Relaxed structures from a DFT study of Ni on Ce's site in CeO2 (Fm-3m)

They can include metastable forms and reference structures, such as a clean host or a free molecule. Learned potentials proposed many of the starting structures, and made any amorphous part.

A periodic cell (Ce19NiO40, charge +3, atomic moments summing to 0.9 μB), relaxed in r2SCAN with forces of up to 0.24 eV/Å left:
60
Lattice="-2.7188 5.4377 8.1565 8.1565 5.4377 2.7188 -8.1565 5.4377 -2.7188" pbc="T T T"
O -4.273 6.844 -1.329
Ce -2.712 2.774 -0.007
Ce 0.012 5.433 0.011
Ce -5.369 5.326 0.067
Ce -2.728 8.131 0.06
O -6.808 6.791 1.098
O -1.296 9.64 1.283
O 1.403 3.892 1.365
O -4.048 4.069 1.406
O -1.347 4.118 1.358
O 1.372 6.696 1.358
O -4.052 6.767 1.403
O -4.045 9.507 1.373
O -1.341 6.866 1.464
O 1.519 9.392 1.521
Ce 2.76 5.47 2.727
Ni 7.161 5.484 2.743
Ce -5.418 8.175 2.697
Ce 0.086 8.18 2.737
Ce -0.058 2.788 2.768
Ce -2.687 5.481 2.776
Ce -2.734 10.919 2.769
O -9.328 9.371 3.925
O -1.332 4.124 4.03
O -1.355 9.566 4.024
O 1.371 4.08 4.087
O 1.426 6.785 4.066
O 4.136 6.8 4.076
O 6.855 6.783 4.057
O -4.063 6.872 4.105
O -6.708 9.564 4.093
O -4.057 9.561 4.083
O -4.094 12.272 4.114
O -1.37 12.304 4.097
O 1.38 9.51 4.168
O -1.318 6.838 4.309
Ce 0.085 5.362 5.42
Ce -2.737 8.261 5.385
Ce 0.005 10.9 5.399
Ce 2.757 8.16 5.46
Ce -5.445 10.916 5.452
Ce -2.672 13.637 5.502
O 1.356 12.283 6.682
O 1.295 6.87 6.792
O -1.293 9.396 6.761
O -6.712 9.56 6.817
O -4.035 9.551 6.78
O 1.422 9.602 6.824
O -1.395 12.143 6.811
O -4.026 6.788 6.874
O 4.117 9.56 6.872
O -4.15 12.3 6.855
O -1.446 6.586 7.284
Ce 2.751 10.963 8.121
Ce -0.005 13.621 8.141
Ce 0.203 8.347 8.165
O -1.955 5.999 8.314
O 1.463 9.584 9.528
O 1.391 12.284 9.482
O 4.141 9.657 9.642

A periodic cell (Ce19NiO40, charge +3, atomic moments summing to 2.7 μB), relaxed in r2SCAN with forces of up to 0.17 eV/Å left:
60
Lattice="-2.7188 5.4377 8.1565 8.1565 5.4377 2.7188 -8.1565 5.4377 -2.7188" pbc="T T T"
O -4.26 6.842 -1.323
Ce -2.715 2.773 -0.016
Ce 0.018 5.427 0.011
Ce -5.384 5.32 0.061
Ce -2.74 8.105 0.074
O -6.813 6.791 1.102
O -1.345 9.623 1.308
O 1.421 3.888 1.367
O -4.05 4.064 1.406
O -1.345 4.098 1.359
O 1.366 6.689 1.36
O -4.062 6.756 1.408
O -4.074 9.495 1.377
O -1.343 6.847 1.459
O 1.509 9.389 1.525
Ce 2.765 5.461 2.727
Ce -5.426 8.174 2.7
Ce 0.084 8.167 2.741
Ce -0.049 2.793 2.769
Ce -2.689 5.478 2.778
Ni 7.104 5.471 2.767
Ce -2.75 10.898 2.776
O -9.343 9.379 3.925
O -1.33 4.118 4.029
O -1.36 9.553 4.034
O 1.361 4.079 4.088
O 6.861 6.745 4.051
O 1.434 6.783 4.067
O 4.143 6.795 4.078
O -4.063 6.869 4.106
O -6.72 9.565 4.095
O -4.065 9.552 4.093
O -4.08 12.265 4.117
O -1.365 12.296 4.09
O 1.377 9.504 4.171
O -1.313 6.831 4.29
Ce 0.085 5.366 5.425
Ce -2.737 8.246 5.398
Ce 0.001 10.891 5.405
Ce 2.762 8.158 5.47
Ce -5.445 10.919 5.452
Ce -2.66 13.621 5.485
O 1.354 12.283 6.688
O 1.323 6.868 6.796
O -1.292 9.418 6.769
O -6.718 9.56 6.817
O -4.036 9.554 6.783
O 1.422 9.603 6.828
O -1.393 12.155 6.809
O -4.045 6.8 6.866
O 4.119 9.56 6.886
O -4.141 12.304 6.854
O -1.423 6.683 7.154
Ce 2.746 10.978 8.12
Ce -0.022 13.63 8.149
Ce 0.207 8.332 8.159
O -1.834 6.159 8.266
O 1.488 9.578 9.526
O 1.375 12.285 9.484
O 4.162 9.671 9.68

A periodic cell (Ce19NiO40, charge +6, atomic moments summing to 1.9 μB), relaxed in r2SCAN with forces of up to 0.30 eV/Å left:
60
Lattice="-2.7188 5.4377 8.1565 8.1565 5.4377 2.7188 -8.1565 5.4377 -2.7188" pbc="T T T"
O -6.789 6.74 -1.411
O -4.065 4.065 -1.342
O -4.066 6.81 -1.339
Ce -2.703 2.8 0.048
Ce -5.382 5.434 0.022
Ce -2.701 8.076 0.049
Ni 0.07 10.875 0.996
O 1.469 4.085 1.315
O -6.787 6.813 1.32
O 1.472 6.796 1.315
O -4.01 9.491 1.295
O -1.226 9.587 1.313
O 1.368 9.572 1.307
O -4.023 4.086 1.381
O -1.303 4.081 1.39
O -4.024 6.788 1.382
O -1.304 6.796 1.393
Ce 2.837 5.439 2.647
Ce -2.736 10.876 2.628
Ce 0.064 2.745 2.698
Ce 0.061 8.132 2.703
Ce -5.439 8.152 2.663
Ce -2.678 5.436 2.761
O 1.439 4.11 4.019
O 6.929 6.728 4.025
O 1.442 6.773 4.019
O 4.145 6.823 4.017
O -4.153 9.547 4.022
O -1.378 9.543 3.983
O 1.367 9.504 4.042
O -4.152 12.206 4.024
O -1.378 12.214 3.978
O -4.077 6.83 4.082
O -6.985 9.501 4.056
O -1.303 4.052 4.214
O -1.311 6.827 4.213
Ce -2.734 8.343 5.238
Ce -2.731 13.413 5.239
Ce 0.156 5.446 5.272
Ce 2.718 8.169 5.387
Ce -5.502 10.874 5.439
Ce 0.011 10.881 5.375
O -1.347 9.42 6.729
O 1.363 9.538 6.745
O 1.369 12.216 6.745
O -1.348 12.337 6.729
O -3.73 6.618 6.825
O 1.174 6.818 6.78
O -4.077 9.475 6.763
O 4.085 9.487 6.802
O -4.079 12.275 6.762
O -2.52 6.376 7.24
O -2.543 15.341 7.239
Ce 2.667 10.872 7.965
Ce -2.679 10.879 8.124
Ce 0.094 8.233 8.202
Ce 0.094 13.522 8.197
O 1.559 9.497 9.444
O 1.563 12.256 9.44
O 4.396 9.696 9.548

A periodic cell (Ce19NiO40, charge +6, atomic moments summing to 3.6 μB), relaxed in r2SCAN with forces of up to 0.16 eV/Å left:
60
Lattice="-2.7188 5.4377 8.1565 8.1565 5.4377 2.7188 -8.1565 5.4377 -2.7188" pbc="T T T"
O -6.798 6.744 -1.433
O -4.075 4.067 -1.338
O -4.073 6.81 -1.338
Ce -5.404 5.439 0.009
Ce -2.723 2.823 0.054
Ce -2.722 8.055 0.054
Ni 0.052 10.88 0.945
O 1.473 4.08 1.317
O -6.789 6.811 1.318
O 1.471 6.8 1.317
O -4.012 9.481 1.302
O -1.227 9.602 1.279
O 1.355 9.578 1.28
O -4.037 4.094 1.387
O -1.31 4.078 1.397
O -4.036 6.782 1.388
O -1.31 6.799 1.397
Ce -2.738 10.875 2.613
Ce 0.059 2.742 2.7
Ce 2.834 5.44 2.669
Ce -5.441 8.146 2.679
Ce 0.059 8.138 2.698
Ce -2.686 5.438 2.778
O 1.437 4.101 4.022
O 6.931 6.714 4.003
O 1.435 6.778 4.022
O 4.144 6.833 4.021
O -1.379 9.543 3.968
O 1.368 9.505 4.034
O -4.155 9.551 4.021
O -4.156 12.198 4.021
O -1.379 12.206 3.968
O -4.067 6.826 4.11
O -6.996 9.502 4.054
O -1.308 4.049 4.213
O -1.308 6.827 4.212
Ce -2.726 8.36 5.247
Ce -2.726 13.388 5.245
Ce 0.152 5.438 5.256
Ce 2.715 8.168 5.398
Ce -5.508 10.876 5.434
Ce 0.016 10.875 5.376
O -1.337 9.443 6.73
O -1.337 12.307 6.729
O -3.714 6.731 6.834
O 1.16 6.812 6.774
O -4.083 9.501 6.77
O 1.376 9.542 6.756
O 4.09 9.489 6.829
O 1.376 12.211 6.757
O -4.082 12.25 6.77
O -2.48 6.604 7.235
O -2.477 15.14 7.22
Ce 2.678 10.877 7.99
Ce -2.678 10.875 8.128
Ce 0.092 8.233 8.193
Ce 0.091 13.52 8.193
O 1.562 9.5 9.452
O 4.443 9.585 9.546
O 1.561 12.253 9.452

A periodic cell (Ce19NiO40, charge +5, atomic moments summing to 2.8 μB), relaxed in r2SCAN with forces of up to 0.17 eV/Å left:
60
Lattice="-2.7188 5.4377 8.1565 8.1565 5.4377 2.7188 -8.1565 5.4377 -2.7188" pbc="T T T"
O -4.054 4.066 -1.351
O -6.785 6.726 -1.437
O -4.054 6.812 -1.352
Ce -2.687 2.775 0.039
Ce -5.387 5.439 0
Ce -2.687 8.099 0.042
Ni 0.073 10.877 0.876
O 1.466 4.074 1.329
O -6.782 6.81 1.321
O 1.467 6.801 1.328
O -4.005 9.495 1.314
O -1.224 9.596 1.299
O 1.373 9.592 1.279
O -4.028 4.091 1.365
O -1.3 4.072 1.394
O -4.03 6.785 1.367
O -1.298 6.805 1.394
Ce -2.713 10.876 2.636
Ce 0.055 2.72 2.698
Ce -2.686 5.438 2.746
Ce 2.834 5.438 2.673
Ce -5.428 8.143 2.676
Ce 0.059 8.159 2.695
O 1.438 4.093 4.025
O 6.933 6.721 4.017
O 1.439 6.785 4.025
O 4.15 6.819 4.034
O -4.151 9.541 4.038
O -1.375 9.537 3.997
O 1.376 9.507 4.04
O -4.153 12.21 4.037
O -1.377 12.216 3.996
O -4.058 6.821 4.069
O -6.999 9.504 4.054
O -1.301 4.052 4.205
O -1.3 6.825 4.202
Ce 0.143 5.44 5.267
Ce -2.73 8.313 5.286
Ce -2.734 13.436 5.287
Ce 2.729 8.174 5.394
Ce -5.492 10.876 5.438
Ce 0.017 10.877 5.392
O -1.328 9.437 6.747
O -1.33 12.314 6.746
O -3.818 6.722 6.797
O 1.158 6.812 6.773
O -4.068 9.509 6.78
O 1.384 9.536 6.757
O 4.098 9.496 6.789
O -4.069 12.241 6.782
O 1.384 12.218 6.755
O -2.547 6.545 7.215
O -2.556 15.195 7.213
Ce 2.708 10.879 8.007
Ce -2.673 10.875 8.132
Ce 0.091 8.229 8.198
Ce 0.09 13.524 8.197
O 1.536 9.505 9.459
O 4.326 9.592 9.515
O 1.536 12.247 9.459

A periodic cell (Ce19NiO40, charge +2, atomic moments summing to 3.7 μB), relaxed in r2SCAN with forces of up to 0.24 eV/Å left:
60
Lattice="-2.7188 5.4377 8.1565 8.1565 5.4377 2.7188 -8.1565 5.4377 -2.7188" pbc="T T T"
O -4.235 6.839 -1.323
Ce -2.694 2.739 0.001
Ce -5.38 5.327 0.048
Ce 0.012 5.436 0.015
Ce -2.734 8.132 0.055
O -6.808 6.788 1.101
O -1.349 9.59 1.337
O 1.397 3.9 1.371
O -4.057 4.062 1.39
O -1.354 4.123 1.358
O 1.361 6.7 1.368
O -4.059 6.763 1.397
O -4.072 9.501 1.372
O -1.346 6.856 1.453
O 1.508 9.402 1.515
Ni 7.311 5.401 2.729
Ce 2.749 5.459 2.733
Ce -5.421 8.171 2.699
Ce 0.067 8.182 2.74
Ce -0.078 2.776 2.759
Ce -2.695 5.477 2.769
Ce -2.719 10.911 2.755
O -9.344 9.401 3.948
O -1.346 4.119 4.039
O -1.353 9.56 4.05
O 1.355 4.074 4.096
O 1.415 6.787 4.072
O 4.133 6.79 4.079
O 6.861 6.814 4.096
O -4.069 6.857 4.099
O -6.716 9.558 4.097
O -4.057 9.555 4.082
O -4.08 12.263 4.113
O -1.365 12.288 4.116
O 1.379 9.507 4.168
O -1.323 6.837 4.282
Ce 0.073 5.365 5.433
Ce -2.758 8.239 5.403
Ce -0.001 10.892 5.415
Ce 2.759 8.151 5.463
Ce -5.437 10.908 5.453
Ce -2.683 13.638 5.498
O 1.354 12.277 6.689
O -4.073 6.813 6.836
O 1.328 6.855 6.8
O -1.301 9.439 6.774
O -6.712 9.549 6.817
O -4.033 9.548 6.79
O 1.416 9.585 6.83
O 4.11 9.558 6.843
O -1.391 12.171 6.822
O -4.139 12.28 6.857
O -1.411 6.736 7.154
Ce 2.747 10.945 8.137
Ce 0.182 8.319 8.167
Ce -0.013 13.627 8.154
O -1.791 6.217 8.319
O 1.44 9.578 9.538
O 1.37 12.273 9.49
O 4.128 9.591 9.58

A periodic cell (Ce19NiO40, charge +2), relaxed in r2SCAN with forces of up to 0.40 eV/Å left:
60
Lattice="-2.7188 5.4377 8.1565 8.1565 5.4377 2.7188 -8.1565 5.4377 -2.7188" pbc="T T T"
O -4.274 6.834 -1.33
Ce -2.712 2.761 0.009
Ce 0.008 5.436 0.013
Ce -2.725 8.159 0.044
Ce -5.378 5.329 0.064
O -6.806 6.797 1.105
O -1.276 9.671 1.273
O 1.387 3.889 1.371
O -4.059 4.07 1.401
O -1.359 4.125 1.365
O 1.366 6.683 1.366
O -4.058 6.779 1.406
O -1.351 6.878 1.441
O -4.043 9.508 1.381
O 1.529 9.368 1.55
Ce 2.754 5.455 2.739
Ni 7.235 5.527 2.741
Ce -5.417 8.178 2.71
Ce 0.075 8.175 2.742
Ce -0.06 2.794 2.774
Ce -2.7 5.491 2.772
Ce -2.718 10.912 2.763
O -9.321 9.342 3.925
O -1.352 4.133 4.033
O -1.35 9.562 4.034
O 1.366 4.08 4.101
O 1.425 6.793 4.073
O 4.141 6.799 4.089
O 6.891 6.792 4.058
O -4.068 6.86 4.125
O -4.04 9.546 4.095
O -6.705 9.558 4.106
O -4.081 12.257 4.113
O -1.368 12.306 4.102
O 1.375 9.518 4.183
O -1.322 6.844 4.251
Ce -2.717 8.224 5.426
Ce 0 10.899 5.414
Ce 0.055 5.378 5.451
Ce 2.75 8.155 5.475
Ce -5.44 10.908 5.451
Ce -2.688 13.647 5.504
O 1.358 12.27 6.694
O 1.329 6.855 6.802
O -4.035 9.539 6.793
O -1.306 9.458 6.764
O -6.708 9.552 6.824
O 1.394 9.573 6.84
O -1.406 12.158 6.822
O -4.157 12.298 6.849
O -4.044 6.795 6.881
O 4.095 9.558 6.865
O -1.391 6.657 7.07
Ce 0.124 8.283 8.143
Ce 2.735 10.93 8.145
O -1.864 6.048 8.221
Ce -0.005 13.615 8.154
O 1.43 9.558 9.529
O 1.378 12.272 9.499
O 4.164 9.666 9.633

A periodic cell (Ce19NiO40, charge +4, atomic moments summing to 3.7 μB), relaxed in r2SCAN with forces of up to 0.34 eV/Å left:
60
Lattice="-2.7188 5.4377 8.1565 8.1565 5.4377 2.7188 -8.1565 5.4377 -2.7188" pbc="T T T"
O -6.74 6.765 -1.412
Ce -5.38 5.439 -0.012
Ce -2.666 2.766 0.053
Ce -2.666 8.111 0.053
Ni 0.065 10.876 0.698
O 1.461 4.086 1.331
O -6.781 6.803 1.327
O 1.461 6.791 1.331
O -4.022 9.497 1.318
O -1.268 9.552 1.331
O 1.416 9.55 1.307
O -4.026 4.08 1.367
O -1.297 4.081 1.394
O -4.026 6.797 1.367
O -1.297 6.796 1.393
Ce -2.703 10.876 2.644
Ce 0.053 2.707 2.691
Ce -2.682 5.439 2.735
Ce 2.826 5.438 2.684
Ce -5.439 8.146 2.673
Ce 0.053 8.17 2.691
O 1.424 4.099 4.032
O 1.423 6.778 4.032
O 4.135 6.817 4.037
O 6.888 6.763 4.049
O -7.008 9.508 4.049
O -4.154 9.534 4.041
O -1.369 9.539 4.019
O 1.376 9.513 4.046
O -4.154 12.219 4.041
O -1.37 12.213 4.019
O -4.06 6.817 4.055
O -1.312 4.055 4.199
O -1.312 6.822 4.198
Ce 0.127 5.439 5.265
Ce -2.734 8.305 5.292
Ce -2.734 13.447 5.292
Ce 2.717 8.169 5.392
Ce -5.485 10.877 5.44
Ce 0.021 10.876 5.398
O -3.845 6.748 6.775
O 1.148 6.807 6.768
O -1.321 9.434 6.752
O -6.747 9.505 6.801
O -4.051 9.514 6.774
O 1.391 9.533 6.768
O 4.097 9.499 6.774
O -6.747 12.248 6.801
O -4.051 12.238 6.775
O 1.391 12.219 6.768
O -1.322 12.318 6.751
O -2.535 6.585 7.194
O -2.538 15.164 7.195
Ce 2.714 10.876 8.011
Ce -2.675 10.876 8.132
Ce 0.089 8.218 8.222
Ce 0.089 13.534 8.222
O 1.528 9.508 9.467
O 4.308 9.566 9.494
O 1.529 12.244 9.467

A periodic cell (Ce19NiO40), relaxed in r2SCAN with forces of up to 0.20 eV/Å left:
60
Lattice="-2.7188 5.4377 8.1565 8.1565 5.4377 2.7188 -8.1565 5.4377 -2.7188" pbc="T T T"
O -4.168 6.822 -1.308
Ce -2.708 2.717 0.007
Ce -5.372 5.327 0.018
Ce 0.016 5.434 0.016
Ce -2.721 8.162 0.039
O -6.795 6.792 1.064
O -1.348 9.576 1.336
O 1.375 3.949 1.401
O -4.062 4.066 1.381
O -1.361 4.095 1.362
O 4.106 4.117 1.379
O 1.351 6.705 1.363
O -4.069 6.772 1.417
O -1.351 6.831 1.429
O -4.092 9.505 1.385
O 1.528 9.371 1.533
Ce -0.072 2.769 2.737
Ce 2.73 5.443 2.734
Ce -5.42 8.171 2.713
Ce 0.054 8.183 2.728
Ce -2.704 5.477 2.768
Ni 7.001 5.453 2.756
Ce -2.709 10.889 2.754
O -1.357 4.115 4.036
O -9.34 9.386 3.959
O 1.345 4.067 4.112
O -4.073 6.837 4.128
O 1.395 6.797 4.079
O 4.098 6.794 4.092
O 6.836 6.764 4.084
O -6.706 9.545 4.108
O -4.039 9.527 4.097
O -1.336 9.545 4.072
O -4.05 12.256 4.112
O -1.344 12.29 4.116
O -1.343 6.824 4.208
O 1.38 9.527 4.166
Ce 0.003 10.896 5.415
Ce 0.046 5.39 5.472
Ce -2.719 8.182 5.47
Ce 2.756 8.155 5.464
Ce -5.408 10.899 5.454
Ce -2.684 13.65 5.514
O 1.356 12.265 6.686
O 1.409 6.821 6.808
O -6.705 9.541 6.807
O -4.033 9.518 6.806
O -1.323 9.524 6.79
O 4.1 9.546 6.849
O 1.402 9.561 6.818
O -1.384 12.195 6.829
O -4.107 12.266 6.843
O -4.07 6.772 6.877
O -1.329 6.775 6.909
Ce 0.1 8.238 8.129
Ce 2.734 10.908 8.172
Ce -0.013 13.625 8.156
O -1.481 6.585 8.337
O 1.35 12.266 9.495
O 4.1 9.589 9.6

A periodic cell (Ce19NiO40, atomic moments summing to 1.9 μB), relaxed in r2SCAN with forces of up to 0.16 eV/Å left:
60
Lattice="-2.7188 5.4377 8.1565 8.1565 5.4377 2.7188 -8.1565 5.4377 -2.7188" pbc="T T T"
O -4.228 6.818 -1.332
Ce -2.696 2.719 0.005
Ce -5.372 5.323 0.034
Ce 0.012 5.436 0.021
Ce -2.701 8.184 0.039
O -6.797 6.786 1.085
O 1.381 3.913 1.395
O -4.062 4.059 1.375
O -1.362 4.127 1.359
O 4.116 4.11 1.386
O 1.352 6.698 1.376
O -4.063 6.775 1.396
O -1.349 6.84 1.417
O -4.086 9.504 1.379
O -1.353 9.562 1.37
O 1.516 9.387 1.528
Ce 2.732 5.442 2.735
Ce -5.42 8.165 2.705
Ce 0.034 8.185 2.731
Ce -0.091 2.775 2.765
Ce -2.706 5.481 2.754
Ni 7.45 5.52 2.765
Ce -2.697 10.889 2.753
O -1.37 4.124 4.046
O -9.341 9.391 3.972
O 1.344 4.068 4.114
O -4.074 6.831 4.097
O 1.402 6.795 4.084
O 4.113 6.779 4.08
O -6.709 9.543 4.106
O -4.047 9.524 4.091
O -1.339 9.557 4.09
O -4.067 12.254 4.104
O -1.339 6.834 4.193
O 6.826 6.843 4.157
O 1.378 9.525 4.174
O -1.351 12.284 4.151
Ce -5.419 10.897 5.449
Ce 0.001 10.89 5.436
Ce 0.043 5.387 5.464
Ce -2.739 8.189 5.456
Ce 2.749 8.151 5.462
Ce -2.708 13.65 5.518
O 1.358 12.26 6.696
O -4.091 6.84 6.818
O 1.382 6.825 6.807
O -6.705 9.534 6.806
O -4.035 9.547 6.806
O -1.32 9.5 6.804
O 1.39 9.545 6.838
O 4.088 9.551 6.826
O -1.393 12.187 6.848
O -4.135 12.265 6.846
O -1.326 6.772 6.894
Ce 0.086 8.23 8.138
Ce 2.744 10.899 8.176
Ce -0.011 13.616 8.162
O -1.677 6.473 8.277
O 1.35 12.252 9.503
O 4.109 9.559 9.554

A periodic cell (Ce19NiO40, charge +1, atomic moments summing to 1 μB), relaxed in r2SCAN with forces of up to 0.26 eV/Å left:
60
Lattice="-2.7188 5.4377 8.1565 8.1565 5.4377 2.7188 -8.1565 5.4377 -2.7188" pbc="T T T"
O -4.232 6.82 -1.324
Ce -2.711 2.745 0.011
Ce -5.378 5.328 0.041
Ce 0.007 5.438 0.015
Ce -2.719 8.171 0.038
O -6.804 6.794 1.098
O -1.297 9.649 1.299
O 1.378 3.901 1.385
O -4.063 4.068 1.393
O -1.363 4.123 1.367
O 4.129 4.104 1.377
O 1.355 6.678 1.37
O -4.062 6.78 1.404
O -1.355 6.868 1.423
O -4.058 9.508 1.381
O 1.537 9.348 1.553
Ce 2.743 5.441 2.735
Ce -5.417 8.174 2.712
Ce 0.062 8.174 2.737
Ce -0.069 2.788 2.768
Ce -2.705 5.489 2.765
Ni 7.258 5.527 2.755
Ce -2.711 10.9 2.762
O -9.329 9.36 3.945
O -1.364 4.127 4.041
O 1.355 4.075 4.108
O -4.078 6.838 4.121
O 1.416 6.796 4.077
O 4.126 6.79 4.087
O 6.865 6.798 4.085
O -6.707 9.545 4.11
O -4.042 9.535 4.091
O -1.344 9.553 4.054
O -4.064 12.254 4.107
O -1.357 12.295 4.116
O -1.33 6.835 4.201
O 1.377 9.521 4.181
Ce -2.722 8.197 5.448
Ce -5.421 10.902 5.45
Ce -0.001 10.889 5.425
Ce 0.043 5.391 5.467
Ce 2.751 8.154 5.475
Ce -2.685 13.647 5.509
O 1.359 12.258 6.697
O 1.374 6.831 6.808
O -6.703 9.542 6.815
O -4.037 9.543 6.804
O -1.32 9.492 6.784
O 1.381 9.546 6.842
O -1.4 12.176 6.83
O -4.14 12.298 6.844
O -1.36 6.749 6.927
O -4.066 6.805 6.872
O 4.088 9.549 6.862
Ce 0.078 8.221 8.136
O -1.728 6.305 8.248
Ce 2.724 10.908 8.161
Ce -0.01 13.612 8.159
O 1.365 12.258 9.505
O 4.159 9.657 9.628

A periodic cell (Ce19NiO40, charge +1, atomic moments summing to 2.8 μB), relaxed in r2SCAN with forces of up to 0.31 eV/Å left:
60
Lattice="-2.7188 5.4377 8.1565 8.1565 5.4377 2.7188 -8.1565 5.4377 -2.7188" pbc="T T T"
O -4.254 6.831 -1.334
Ce -2.705 2.737 0.002
Ce 0.013 5.431 0.018
Ce -5.37 5.322 0.052
Ce -2.707 8.179 0.053
O -6.806 6.787 1.087
O 1.385 3.871 1.377
O -4.06 4.063 1.389
O -1.359 4.12 1.36
O 4.136 4.126 1.38
O 1.357 6.686 1.373
O -4.061 6.777 1.398
O -1.348 6.844 1.431
O -4.081 9.511 1.379
O -1.343 9.58 1.36
O 1.515 9.386 1.531
Ce 2.74 5.452 2.737
Ce -5.422 8.169 2.7
Ce 0.043 8.183 2.741
Ce -0.09 2.781 2.773
Ce -2.706 5.484 2.762
Ni 7.44 5.499 2.768
Ce -2.71 10.896 2.754
O -1.361 4.131 4.041
O -9.335 9.386 3.951
O 1.347 4.072 4.102
O -4.071 6.846 4.101
O 1.406 6.789 4.079
O 4.113 6.79 4.082
O 6.837 6.809 4.111
O -4.054 9.537 4.09
O -6.714 9.558 4.097
O -1.352 9.563 4.075
O -4.076 12.257 4.11
O -1.361 12.295 4.131
O -1.335 6.841 4.23
O 1.374 9.519 4.178
Ce 0.057 5.386 5.442
Ce -2.747 8.214 5.431
Ce -5.435 10.909 5.449
Ce -0.005 10.894 5.426
Ce 2.752 8.153 5.464
Ce -2.704 13.651 5.514
O 1.356 12.273 6.692
O -4.07 6.84 6.834
O 1.358 6.848 6.801
O -6.708 9.545 6.81
O -1.308 9.474 6.785
O -4.034 9.556 6.796
O 1.401 9.569 6.843
O 4.096 9.556 6.847
O -1.399 12.18 6.838
O -4.146 12.284 6.85
O -1.36 6.746 6.998
Ce 0.134 8.276 8.143
O -1.734 6.185 8.225
Ce 2.754 10.928 8.17
Ce -0.009 13.618 8.158
O 1.361 12.267 9.501
O 4.137 9.607 9.598

A periodic cell (Ce38NiO78, charge -2), relaxed in r2SCAN:
117
Lattice="-8.1565 5.4377 8.1565 -8.1565 -8.1565 5.4377 8.1565 5.4377 8.1565" pbc="T T T"
O -1.356 -1.307 1.309
Ce -2.722 0.002 2.728
O -4.067 -4.075 4.071
O -4.077 -1.363 4.088
O -1.362 -1.361 4.058
O 1.352 1.344 4.132
O -4.072 1.36 4.081
O -1.358 1.36 4.056
Ce -5.444 -5.476 5.441
Ce -2.712 -2.727 5.432
Ce -5.432 0.01 5.449
Ce 0.006 -0.002 5.437
Ce -2.706 2.727 5.437
Ce 2.722 2.709 5.435
O -6.644 3.953 6.665
O -4.069 -4.08 6.802
O -6.807 -4.038 6.789
O -6.789 -1.36 6.798
O -4.069 -1.359 6.797
O -1.357 -1.359 6.798
O -6.807 1.318 6.805
O -4.069 1.361 6.794
O -1.352 1.359 6.794
O 1.366 1.357 6.826
O -4.004 4.09 6.802
O -1.315 4.07 6.796
O 1.379 4.077 6.797
O 4.074 4.068 6.794
O -6.645 -6.673 6.93
Ce -8.11 -5.479 8.118
Ce -5.432 -2.728 8.146
Ce -8.15 0.001 8.155
Ce -2.712 0.009 8.163
Ce 0.017 2.71 8.169
Ce -5.444 2.757 8.154
Ce -2.684 5.438 8.157
Ce 2.733 5.438 8.157
Ni 6.946 5.438 8.157
O -9.505 -4.072 9.517
O -6.78 -4.101 9.508
O -4.071 -4.078 9.513
O -9.509 -1.356 9.516
O -6.791 -1.387 9.513
O -4.077 -1.356 9.508
O -1.363 -1.358 9.536
O -6.805 1.306 9.501
O -9.514 1.383 9.516
O -4.067 1.357 9.524
O -1.349 1.36 9.511
O 1.377 1.35 9.538
O -4.005 4.084 9.505
O -1.314 4.076 9.524
O 1.378 4.077 9.518
O 4.076 4.074 9.526
O -6.645 3.946 9.639
Ce -8.11 2.758 10.833
Ce -5.445 5.435 10.837
Ce -8.139 -2.732 10.867
Ce -2.722 -2.72 10.867
Ce -10.863 0.002 10.884
Ce -5.434 0.003 10.866
Ce 0.046 -0.039 10.918
Ce -2.706 2.718 10.868
Ce 2.722 2.716 10.885
Ce 0.017 5.451 10.884
O -12.162 -1.365 12.247
O -9.471 -1.357 12.226
O -6.779 -1.359 12.234
O -4.081 -1.355 12.225
O -1.357 1.337 12.234
O -9.506 1.358 12.242
O -6.78 1.369 12.212
O -4.073 1.362 12.235
O -4.069 4.074 12.233
O -1.353 4.075 12.236
O 1.366 4.106 12.237
O -4.068 6.805 12.238
O -1.348 6.791 12.234
O 1.376 6.819 12.245
O -1.355 -1.411 12.286
O 1.352 1.413 12.251
O -6.808 4.086 12.275
Ce -8.139 0.009 13.582
Ce -2.722 0.01 13.593
Ce -5.432 2.73 13.585
Ce 0.006 2.718 13.596
Ce -2.712 5.444 13.586
Ce 0.047 8.199 13.633
O -12.16 -1.371 14.948
O -1.355 -1.409 14.901
O -6.791 1.362 14.927
O -4.076 6.788 14.95
O -9.471 -1.351 14.956
O -6.778 -1.358 14.954
O -4.081 -1.35 14.959
O -1.364 1.34 14.956
O -9.508 1.36 14.957
O -4.077 1.369 14.956
O -6.788 4.078 14.953
O -4.07 4.078 14.954
O -1.356 4.079 14.954
O -1.363 6.818 14.953
O -1.354 9.568 15.005
Ce -10.862 -0.008 16.315
Ce -5.434 0.01 16.315
Ce -8.151 2.721 16.314
Ce -2.712 2.713 16.322
Ce -5.432 5.427 16.323
Ce -2.722 8.147 16.315
O -6.804 1.375 17.618
O -6.808 4.07 17.632
O -9.515 1.359 17.696
O -4.067 1.351 17.67
O -4.069 4.083 17.674
O -4.073 6.795 17.673
Ce -5.445 2.722 19.07
O -6.644 4.211 20.266
